When alpha-magnesium chloride is calculated with optB88-vdW, the polycrystalline shear modulus in the Voigt-Reuss-Hill approximation is 12.77 GPa, the E_VRH is 32.50 GPa, the elastic tensor component C11 is 68.69 GPa, the elastic tensor component C12 is 16.94 GPa and the elastic tensor component C13 is 9.20 GPa.
When Be3CS (P3m1) is calculated with PBE+D3(BJ), the polycrystalline shear modulus in the Voigt-Reuss-Hill approximation is 32.86 GPa, the E_VRH is 84.25 GPa, the elastic tensor component C11 is 288.2 GPa, the elastic tensor component C12 is 94.20 GPa and the elastic tensor component C13 is -12.41 GPa.
When TaGaB4 (Pmmm) is calculated with MACE-MPA-0 (machine-learned potential) (remark: doubtful: it relaxed to a cell whose proportions differ from the given one's by over 8%), the polycrystalline shear modulus in the Voigt-Reuss-Hill approximation is 79.23 GPa and the E_VRH is 216.1 GPa.
When CdZn4SSe4 (R3m) is calculated with PET-OMAD-S (machine-learned potential), the polycrystalline shear modulus in the Voigt-Reuss-Hill approximation is 25.21 GPa, the E_VRH is 66.55 GPa, the elastic tensor component C11 is 98.85 GPa, the elastic tensor component C12 is 43.30 GPa, the elastic tensor component C13 is 38.49 GPa and the elastic tensor component C33 is 115.8 GPa.
We ran MACE-MPA-0 (machine-learned potential) on ordered Ca0.5Sr0.5O2 (I422) and found that its polycrystalline shear modulus in the Voigt-Reuss-Hill approximation is 31.59 GPa, its E_VRH is 85.23 GPa, its elastic tensor component C11 is 133.7 GPa, its elastic tensor component C12 is 124.7 GPa, its elastic tensor component C13 is 25.36 GPa and its elastic tensor component C33 is 227.9 GPa.
When Ag2Ga2TeSe3 (Fmm2) is calculated with r2SCAN meta-GGA, the polycrystalline shear modulus in the Voigt-Reuss-Hill approximation is 17.49 GPa, the E_VRH is 47.32 GPa, the isotropic Poisson ratio (VRH) is 0.353, the longitudinal sound speed in the polycrystalline material is 3.670 km/s and the speed of sound (shear waves, polycrystal) is 1.751 km/s.
We ran PET-OMat-S (machine-learned potential) on ordered Sn0.625Ge0.125Si0.25 (Cm) and found that its polycrystalline shear modulus in the Voigt-Reuss-Hill approximation is 27.71 GPa, its E_VRH is 68.65 GPa, its isotropic Poisson ratio (VRH) is 0.238, its Vickers hardness (empirical model) is 4.185 GPa, its longitudinal sound speed in the polycrystalline material is 4.059 km/s and its speed of sound (shear waves, polycrystal) is 2.378 km/s.
We ran SevenNet-0 (machine-learned potential) on In2GaAl3N6 (Cm) and found that its polycrystalline shear modulus in the Voigt-Reuss-Hill approximation is 84.19 GPa and its E_VRH is 216.8 GPa.
When SnHfS2Se2 (P3m1) (constrained to the SnPtS2Se2 lattice) is calculated with PBE+D3(BJ), the polycrystalline shear modulus in the Voigt-Reuss-Hill approximation is 33.99 GPa, the E_VRH is 86.90 GPa, the elastic tensor component C11 is 134.4 GPa, the elastic tensor component C12 is 40.63 GPa and the elastic tensor component C13 is 37.62 GPa.
We ran MACE-MPA-0 (machine-learned potential) on fluorite-type purple plague and found that its polycrystalline shear modulus in the Voigt-Reuss-Hill approximation is 48.05 GPa, its E_VRH is 125.4 GPa, its elastic tensor component C11 is 155.4 GPa, its elastic tensor component C12 is 82.94 GPa and its elastic tensor component C44 is 58.01 GPa.
When TiNbGe2Si2 (F222) is calculated with PET-OMAD-S (machine-learned potential), the polycrystalline shear modulus in the Voigt-Reuss-Hill approximation is 104.7 GPa, the E_VRH is 251.5 GPa, the isotropic Poisson ratio (VRH) is 0.201, the longitudinal sound speed in the polycrystalline material is 6.638 km/s, the speed of sound (shear waves, polycrystal) is 4.060 km/s and the ΘD (elastic) is 542.2 K.
We ran DFT-LDA on antifluorite Mg2Ge (Fm-3m) and found that its polycrystalline shear modulus in the Voigt-Reuss-Hill approximation is 46.83 GPa, its E_VRH is 110.3 GPa, its elastic tensor component C11 is 120.5 GPa, its elastic tensor component C12 is 25.21 GPa and its elastic tensor component C44 is 46.31 GPa. As measured, it has a shear modulus of 46.8 GPa (Voigt average from measured stiffnesses), a C11 of 117.9 GPa, a C12 of 23 GPa (sound velocities) and a C44 of 47 GPa (single crystal, 298 K, adiabatic).
When Ge2C (Fd-3m) is calculated with PET-OMAD-S (machine-learned potential), the polycrystalline shear modulus in the Voigt-Reuss-Hill approximation is 57.35 GPa, the E_VRH is 128.8 GPa, the elastic tensor component C11 is 122.1 GPa, the elastic tensor component C12 is 24.29 GPa and the elastic tensor component C44 is 63.79 GPa.
When GeZrCSn (P3m1) is calculated with PET-OMat-S (machine-learned potential), the polycrystalline shear modulus in the Voigt-Reuss-Hill approximation is 33.27 GPa, the E_VRH is 88.34 GPa, the elastic tensor component C11 is 120.9 GPa, the elastic tensor component C12 is 56.87 GPa, the elastic tensor component C13 is 58.56 GPa and the elastic tensor component C33 is 197.9 GPa.
When Zr2VNb2N5 (R3m) is calculated with PET-OMAD-S (machine-learned potential), the polycrystalline shear modulus in the Voigt-Reuss-Hill approximation is 121.7 GPa, the E_VRH is 315.6 GPa, the elastic tensor component C11 is 403.4 GPa, the elastic tensor component C12 is 171.4 GPa, the elastic tensor component C13 is 202.3 GPa and the elastic tensor component C33 is 371.0 GPa.
We ran DFT-LDA on Sb2S3 (antimony trisulfide) (R-3m) and found that its polycrystalline shear modulus in the Voigt-Reuss-Hill approximation is 34.41 GPa, its E_VRH is 86.03 GPa, its elastic tensor component C11 is 117.9 GPa, its elastic tensor component C12 is 34.72 GPa, its elastic tensor component C13 is 37.84 GPa and its elastic tensor component C33 is 72.05 GPa.
We ran PET-MAD-S 1.6 (machine-learned potential) on Ga3Nb3N8 (Pm) and found that its polycrystalline shear modulus in the Voigt-Reuss-Hill approximation is 50.71 GPa, its E_VRH is 133.3 GPa, its isotropic Poisson ratio (VRH) is 0.314, its longitudinal sound speed in the polycrystalline material is 6.040 km/s, its speed of sound (shear waves, polycrystal) is 3.146 km/s and its ΘD (elastic) is 436.0 K.
When ordered MgTe0.25Se0.75 (P-43m) is calculated with MACE-MPA-0 (machine-learned potential), the polycrystalline shear modulus in the Voigt-Reuss-Hill approximation is 17.37 GPa, the E_VRH is 46.25 GPa, the elastic tensor component C11 is 59.83 GPa, the elastic tensor component C12 is 38.67 GPa, the elastic tensor component C44 is 24.21 GPa and the isotropic Poisson ratio (VRH) is 0.331.
When W3Mn3Pt2 (P-6m2) is calculated with MACE-MPA-0 (machine-learned potential), the polycrystalline shear modulus in the Voigt-Reuss-Hill approximation is 73.58 GPa, the E_VRH is 195.4 GPa, the elastic tensor component C11 is 298.0 GPa, the elastic tensor component C12 is 161.2 GPa, the elastic tensor component C13 is 117.5 GPa and the elastic tensor component C33 is 314.9 GPa.
When TiWAl2Co2 (C2221) is calculated with PET-OMat-S (machine-learned potential), the polycrystalline shear modulus in the Voigt-Reuss-Hill approximation is 99.30 GPa, the E_VRH is 249.7 GPa, the maximum phonon frequency at Γ (simulation cell) is 522.0 cm⁻¹ and the relative energy vs. Imm2 ordering is 4.118 meV atom⁻¹.
We ran PET-OMat-S (machine-learned potential) on MnCr2O4 (I41md) (remark: doubtful) and found that its polycrystalline shear modulus in the Voigt-Reuss-Hill approximation is 67.61 GPa, its E_VRH is 178.2 GPa, its isotropic Poisson ratio (VRH) is 0.318, its longitudinal sound speed in the polycrystalline material is 7.378 km/s, its speed of sound (shear waves, polycrystal) is 3.815 km/s and its ΘD (elastic) is 565.2 K.
When Ni2AuAg (P2/m) is calculated with EAM (force field), the polycrystalline shear modulus in the Voigt-Reuss-Hill approximation is 37.13 GPa, the E_VRH is 102.4 GPa, the isotropic Poisson ratio (VRH) is 0.379, the longitudinal sound speed in the polycrystalline material is 3.950 km/s, the speed of sound (shear waves, polycrystal) is 1.745 km/s and the ΘD (elastic) is 241.2 K.
When ZrSi3O8 (P2/m) is calculated with GGA-PBE, the polycrystalline shear modulus in the Voigt-Reuss-Hill approximation is 152.3 GPa, the E_VRH is 379.1 GPa, the isotropic Poisson ratio (VRH) is 0.245, the longitudinal sound speed in the polycrystalline material is 9.951 km/s and the speed of sound (shear waves, polycrystal) is 5.787 km/s.
When In5ScN6 (Cm) is calculated with PET-OMAD-S (machine-learned potential), the polycrystalline shear modulus in the Voigt-Reuss-Hill approximation is 47.21 GPa and the E_VRH is 126.6 GPa.